Compound & Symmetry & System & experiment & Method & Remark & Result \\
\hline
HfAsI & P3m1 & +1% biaxial strain in the (0001) plane & - & WC & - & computed min. direct gap 1.750 eV \\
Pb$_{3}$SnTi$_{2}$O$_{9}$ (lead tin titanium oxide) & Cmmm, #65 & - & - & DFT-PBEsol & - & computed electronic band gap 2.34 eV \\
CdSiS3 & - & sheet & - & rev-vdW-DF2 & - & mean nearest-neighbour distance 2.431 Å; thickness between the outermost atoms 6.273 Å; unit cell dimension a 3.490 Å; mean distance between the cadmium site and the 3 closest atoms 2.491 Å \\
IrPtSi$_{2}$ (iridium platinum silicide) & Pmn2$_{1}$, #31 & -1.5% uniaxial deformation along [010] & - & DFT-PBEsol & - & longest Pt bond length in the first coordination shell 2.994 Å; average Poisson strain 0.404 % \\
AgSbSeTe & P3m1, #156 & +1% isotropic strain within the (0001) plane & - & DFT-PBE & - & frequency of the lowest Γ-point optical mode (negative values denote imaginary frequencies) 37.83 1/cm \\
Ag$_{2}$TiWS$_{6}$ (silver titanium tungsten sulfide) & R3, #146 & - & - & rev-vdW-DF2 & doubtful: it includes the strain energy of another functional's geometry & formation energy -0.61 eV/atom \\
SnSeTe & P3m1 & - & - & PBE+D3(BJ) & - & ρ 6.635 g cm⁻³; mean nearest-neighbour distance 2.891 Å; unit cell dimension a 4.116 Å; unit cell dimension c 5.548 Å; mean distance between the tin site and the 6 closest atoms 2.911 Å \\
As$_{2}$Ge$_{2}$Te$_{5}$ & P$\bar{3}$m1, #164 & biaxially strained by -3% in the (0001) plane, cell otherwise fixed & - & rev-vdW-DF2 & - & mean nearest-neighbour distance 2.869 Å; min. As–1NN distance 2.823 Å; longest As bond length in the first coordination shell 2.980 Å \\
HfTa$_{3}$Si$_{4}$ (hafnium tantalum silicide) & Pm, #6 & - & - & DFT-PBEsol & - & ρ 11.18 g cm⁻³; mean nearest-neighbour distance 2.511 Å; unit cell dimension a 5.020 Å; b-axis length 3.790 Å; unit cell dimension c 6.507 Å; angle between the a and c axes of the conventional cell 90.53 ° \\
rock salt germanium(II) selenide & Fm$\bar{3}$m, #225 & - & - & DFT-PBEsol & - & G$_{VRH}$ 49.61 GPa; E$_{Hill}$ 119.2 GPa; elastic stiffness constant C$_{11}$ 187.9 GPa; elastic stiffness constant C$_{12}$ 5.77 GPa; elastic stiffness constant C$_{44}$ 32.23 GPa; Hill-averaged Poisson ratio 0.201 \\
LiBiBr4 & - & sheet & - & DFT (LDA) & - & electron affinity (EA) 4.92 eV \\
Be$_{2}$ZnF$_{6}$ (beryllium zinc fluoride) & C222, #21 & +2.4% isotropic strain within the (001) plane & - & PBE+D3(BJ) & - & computed min. direct gap 6.122 eV \\
MoSSe$_{3}$W & Pmn2$_{1}$, #31 & - & - & PET-MAD-S 1.6+D3(BJ) (machine-learned potential) & - & frequency of the lowest Γ-point optical mode (negative values denote imaginary frequencies) 21.49 1/cm \\
HfO$_{8}$Si$_{2}$Zr & I$\bar{4}$m2, #119 & - & - & DFT-PBE & - & orientationally averaged effective hole mass (harmonic average) 2.485 m₀ \\
CdHgSSe & P3m1, #156 & -3% isotropic strain within the (0001) plane & - & Stillinger-Weber (force field) & - & energy difference ΔE with respect to the unstrained lattice 17.87 meV per atom; direction-averaged in-plane stress σ$_{ip}$ (positive for tension) -3.721 GPa \\
WVO4 & Cmmm & spins ferromagnetic & - & vdW-DF2 & - & N(E) within ~0.4 eV of E$_{F}$ 0.506 states/eV per atom; spin polarization near E$_{F}$ 62.57 %; maximum site-projected spin moment 1.797 μB \\
Al$_{4}$As$_{2}$PSb & Pm, #6 & - & - & DFT-PBE & - & orientationally averaged effective hole mass (harmonic average) 0.369 m₀; G$_{VRH}$ 37.98 GPa; E$_{Hill}$ 95.34 GPa; Hill-averaged Poisson ratio 0.255; Vickers hardness H$_{V}$ from an empirical formula 5.734 GPa \\
niobium monophosphide & P$\bar{6}$m2, #187 & - & - & optB88-vdW & - & N(E) within ~0.2 eV of E$_{F}$ 0.353 states/eV per atom; avg. Fermi velocity v$_{F}$ 2.878 10⁵ m/s \\
BaPt$_{2}$Se$_{3}$ (barium platinum selenide) & P4$_{1}$2$_{1}$2, #92 & - & - & SevenNet-l3i5 (machine-learned potential) & - & G$_{VRH}$ 5.71 GPa; E$_{Hill}$ 16.44 GPa; elastic stiffness constant C$_{11}$ 53.71 GPa; elastic stiffness constant C$_{12}$ 50.51 GPa; elastic stiffness constant C$_{13}$ 37.42 GPa; elastic stiffness constant C$_{33}$ 56.58 GPa \\
Al2TeSe & P63mc & - & - & r²SCAN+D3(BJ) & - & effective mass of electrons 0.44 m₀ \\
TaCo2Al & P4/mmm & - & - & DFT-PBEsol & doubtful & elastic stiffness constant C$_{33}$ 199.5 GPa \\
C$_{2}$MoSi & P6$_{3}$mc, #186 & +1% uniaxial deformation along [0001] & - & DFT-PBEsol & - & N(E) within ~0.2 eV of E$_{F}$ 0.446 states/eV per atom; energy difference ΔE with respect to the unstrained lattice 1.230 meV per atom; uniaxial stress (tension positive) 3.783 GPa \\
Mg2ScTa & Pmm2 & +2.4% biaxial strain in the (001) plane, other dimensions held & - & DFT (LDA) & - & N(E) within ~0.2 eV of E$_{F}$ 0.907 states/eV per atom; energy difference ΔE with respect to the unstrained lattice 11.68 meV per atom; direction-averaged in-plane stress σ$_{ip}$ (positive for tension) 3.876 GPa \\
BaCuF$_{4}$ (barium copper fluoride) & Cmc2$_{1}$, #36 & -3% uniaxial deformation along [001] & unstrained BaCuF4 (Cmc21): volume = 14.46 Å³/atom (diffraction) & DFT-PBEsol & - & volume 13.9 A^3/atom \\
tetragonal Mn2Sb & P4/nmm & - & volume = 18.17 Å³/atom (diffraction) & rSCAN & - & volume 18.7 A^3/atom \\
CdHg$_{5}$Te$_{6}$ (cadmium mercury telluride) & C2, #5 & - & - & HSE06@PBE & - & computed min. direct gap 1.053 eV \\
SSeSn & P6$_{3}$mc, #186 & -1.5% isotropic strain within the (0001) plane & - & PBE+D3 & - & frequency of the lowest Γ-point optical mode (negative values denote imaginary frequencies) 22.47 1/cm \\
Mo$_{4}$Se$_{5}$Te$_{3}$ & Pm, #6 & - & - & r²SCAN+D3(BJ)-ATM & - & formation energy -0.57 eV/atom \\
antifluorite dimagnesium germanide & Fm$\bar{3}$m, #225 & - & smallest direct gap = 1.64 eV (antifluorite, E0 transition at k = 0, tentative assignment, electroreflectance) & DFT-r2SCAN & - & computed min. direct gap 1.687 eV \\
In$_{3}$Ga$_{3}$WO$_{12}$ (indium gallium tungsten oxide) & R3, #146 & - & - & PET-MAD-S 1.6+D3(BJ) (machine-learned potential) & without LO-TO splitting & maximum zone-center phonon frequency (no LO-TO splitting) 891 1/cm \\
NbWV$_{2}$O$_{8}$ (niobium tungsten vanadium oxide) & Cmm2, #35 & -1.2% isotropic strain within the (100) plane & - & DFT-PBEsol & - & volume 10.4 A^3/atom \\
antifluorite Na2Se & Fm-3m & - & volume = 26.31 Å³/atom (diffraction) & DFT-PBEsol & - & volume 26.0 A^3/atom \\